compound & symmetry & system & theory & volume calculated with the PBEsol functional [Å³/atom] & E$_{f}$ (PBEsol) [eV atom⁻¹] & lab value \\
\hline
B82 InNi$_{2}$ & - & compare: mixture & PBEsol & 13.44 & -0.043 & volume 12.97 Å³/atom (diffraction) \\
cubic Laves phase Ir$_{2}$Zr & - & compare: structure & PBEsol & 16.52 & -0.683 & volume 16.61 Å³/atom (diffraction) \\
tantalum tungsten silicide (TaWSi$_{4}$) & #180 & compare: mixture & PBEsol & 13.78 & -0.481 & - \\